DFT results

compound & symmetry & case & experiment & theory & remark & result \\
\hline
rock salt ZnO & #225 & - & ZnO (hexagonal, P63mc): Young's modulus = 122 GPa (polycrystal, 293 K); ZnO (zincite, P63mc): shear modulus = 44.2 GPa (polycrystal, 298 K, 99% dense, ultrasonic interferometry) & PBE+D3(BJ) & - & shear modulus (Hill average) 68.23 GPa; Young's modulus (Hill average) 181.5 GPa; energy relative to the wurtzite structure 103.8 meV/atom \\
Mn2BaAs4 & #70 & - & - & PBE & - & lattice constant a 5.814 Å; lattice constant b 9.913 Å; lattice constant c 21.59 Å \\
2H delafossite GaCuO2 & - & - & - & r²SCAN+rVV10 & doubtful: it includes the strain energy of another functional's geometry & energy relative to the Cmmm (form 1) structure -273.3 meV/atom \\
Si3Ge3N8 & #146 & +3% uniaxial strain along [0001] & - & PBE+D3(BJ) & - & energy relative to the unstrained cell 11.38 meV/atom; uniaxial stress, positive in tension 11.36 GPa \\
AlZr3 & #223 & - & - & AM05 & - & density of states within about 0.2 eV of the Fermi level 1.140 states/eV per atom \\
FeSb2 & Pa-3 & - & - & r2SCAN & doubtful: it includes the strain energy of another functional's geometry & energy relative to the Pnnm structure 120.6 meV/atom \\
NiRu & P4/mmm & - & - & PBEsol & - & density of states within about 0.2 eV of the Fermi level 1.373 states/eV per atom; mean Fermi velocity 3.689 10⁵ m/s \\
Ga6N3AsP2 & P31m & - & - & PBE & doubtful: it includes the strain energy of another functional's geometry & energy of formation -0.11 eV/atom \\
GeSi3C4 & #156 & +0.75% biaxial strain in the (0001) plane & - & PBEsol & - & volume 10.9 Å³/atom \\
VSe2 & #164 & - & - & LDA & doubtful: it includes the strain energy of another functional's geometry & energy of formation -0.73 eV/atom \\
VSnS2Se2 & P3m1 & +1.6% biaxial strain in the (0001) plane, other dimensions held & - & r²SCAN+rVV10 & - & net moment 0.17 μB/atom \\
PbSc2B2Se7 & R32 & - & - & PBE & - & energy of formation -0.63 eV/atom \\
ZnHgSe2 & #156 & at 3 GPa & - & r2SCAN & - & volume 24.8 Å³/atom \\
WMo3Te8 & Imm2 & - & - & PBE & doubtful & mean electron mass 0.48 m_e \\
Ti2ZrPb3O9 & #65 & - & - & LDA & - & mean electron mass 0.68 m_e \\
FeMnAs & #189 & - & volume = 13.38 Å³/atom (diffraction) & PBE & - & volume 13.0 Å³/atom \\